Simulation summary

## Cs3Sb [Fm-3m], under 2 GPa
PET-OMat-S+D3(BJ) (machine-learned potential) results
frequency of the lowest Γ-point optical mode (negative values denote imaginary frequencies): 53.82 1/cm

## MoSeTe, two-dimensional (2D) nanosheet
LAK results
heat of formation: -0.39 eV/atom

## TiNbS4 [Cmmm]
PBE results
average volume per atom: 20.2 A^3/atom

## HfSn3O8 [P2/m]
PBE results
hole eff. mass (directional harmonic avg.): 1.700 m_0

## Mn2FeCo [P4mm], biaxially strained by -0.75% in the (110) plane
PBE results
unit-cell parameter a: 2.811 angstrom
unit-cell parameter c: 5.736 angstrom
calculated density: 8.234 g/cc
mean nearest-neighbour distance: 2.423 angstrom
shortest Mn–X distance (X in the first shell): 2.427 angstrom
maximum distance from Mn to its first-shell neighbors: 2.489 angstrom

## Ba2ScSbO6 [Fm-3m]
MACE-MPA-0 (machine-learned potential) results
compression modulus: 137 GPa

## MnFeNi6 [P4/mmm], [001] axis strained uniaxially by +0.8%
PET-OMat-S (machine-learned potential) results
E_strained − E_unstrained: 0.307 meV atom⁻¹
uniaxial tensile stress (negative in compression): 1.153 GPa

## LiHg3Ga3Bi [P4mm]
PBE results
mean density of states in a window of roughly ±0.2 eV centred on EF: 0.375 states/eV per atom

## Hf6Fe16Si7 [Fm-3m]
PBE results
net magnetic moment μ: 0.18 μB/atom

## MoCoB [Pnma], biaxially strained by +1% in the (010) plane
PBE results
unit-cell parameter a: 5.797 angstrom
unit cell dimension b: 3.209 angstrom
unit-cell parameter c: 6.673 angstrom
calculated density: 8.867 g/cc
mean nearest-neighbour distance: 2.177 angstrom
shortest B–X distance (X in the first shell): 2.073 angstrom
measured: MoCoB (Pnma): a = 5.767, b = 3.251, c = 6.649 Å (diffraction, on the paper's own axes)

## TiTa2Si6 [C222], [010] axis strained uniaxially by -2%
PBE results
mean density of states in a window of roughly ±0.2 eV centred on EF: 0.237 states/eV per atom
E_strained − E_unstrained: 6.572 meV atom⁻¹
uniaxial tensile stress (negative in compression): -7.343 GPa

## Mg3Zn3W2N8 [Pm]
HSE06@PBE results
theoretical E_gap: 4.31 eV

## La2Ag3Cu3Al4 [Amm2], +1.6% uniaxial strain along [010]
PBE results
average volume per atom: 19.0 A^3/atom

## GeSi13 [Cm], biaxially strained by -3% in the (001) plane
PBE results
theoretical Eg^dir: 0.990 eV

## Ti2CN [Cmmm], applied [001]–[100] shear of +2.4%
r²SCAN results
mean nearest-neighbour distance: 2.126 angstrom
shortest N–X distance (X in the first shell): 2.129 angstrom
maximum distance from N to its first-shell neighbors: 2.173 angstrom

## Hf3NbO8 [Pm-3m], under 4.5 GPa
PBE results
remark: doubtful: the average over energy may be far from the value at the Fermi level itself, and can even change the other way
mean density of states in a window of roughly ±0.4 eV centred on EF: 0.331 states/eV per atom